Computed values

GaS [R-3m] by r²SCAN+D4 → lattice thermal conductivity along a at 300 K by the Boltzmann equation in r2SCAN 34.03 W/(m K), lattice thermal conductivity along b at 300 K by the Boltzmann equation in r2SCAN 34.03 W/(m K), lattice thermal conductivity along c at 300 K by the Boltzmann equation in r2SCAN 2.73 W/(m K), share of the heat-carrying phonons' scattering that is by four-phonon collisions at 300 K by the Boltzmann equation in r2SCAN 9.7 %, free path beyond which half of the heat is carried at 300 K by the Boltzmann equation in r2SCAN 102.8 nm, mean lattice thermal conductivity with one isotope of each element at 300 K by the Boltzmann equation in r2SCAN 24.81 W/(m K) [lab value: GaS (P63/mmc): thermal conductivity = 10 W/(m K) (single crystal, in the basal plane, 295 K, steady-state heat flow)]
ordered Sc1.5Al0.5N [P6_3/mmc] by anisotropic Eliashberg theory in r²SCAN → superconducting temperature by anisotropic Eliashberg theory in r2SCAN, with any correction for spin-orbit coupling 4.3 K
CuCdGaS3 [Cm] by DD-RSH-CAM with spin-orbit coupling → calculated excess of the least direct gap over the band gap by DD-RSH-CAM 0.00 eV
L10 NiCu [P4/mmm] by r²SCAN, quasi-harmonic to first order → mean linear thermal expansion at 300 K by r2SCAN 13.0 10⁻⁶/K, mean linear thermal expansion from 300 to 1000 K by r2SCAN 14.0 10⁻⁶/K, mean Grüneisen parameter at 300 K by r2SCAN 1.99, thermal pressure coefficient at 300 K by r2SCAN 7.21 MPa/K
Ca2Nb2O7 [Fd-3m] by HSE06 hybrid DFT → volume 12.8 Å³ per atom [lab value: volume = 12.56 Å³/atom (diffraction)]
NaH2AsO4·H2O [P2_12_12_1] by r2SCAN meta-GGA → energy of formation -1.33 eV per atom
In2TeS4 [I4/m] by r2SCAN meta-GGA → density 4.31 g/cm³, energy above competing phases 43 meV/atom
Pd3Pb2Te [Cmcm] by r2SCAN meta-GGA → density 10.86 g/cm³, energy above competing phases 34 meV/atom, cohesive energy 3.71 eV/atom, states at Fermi level 0.44 per eV per atom
V8InC4 [C2/m] by r2SCAN meta-GGA → resistivity at 300 K 95.8 μΩ cm
Er3Pd8Sb4 [Fm-3m] by r2SCAN meta-GGA (remark: 4f moments left out) → net moment 0.00 μB per atom
NaCl-type HgTe by r²SCAN+rVV10 → net moment 0.00 μB per atom
Sc2SbTe [P-6m2] by r2SCAN meta-GGA → root-mean-square Fermi velocity 4.74 10⁵ m/s, plasma frequency along a 2.95 eV, plasma frequency along b 2.95 eV, plasma frequency along c 3.73 eV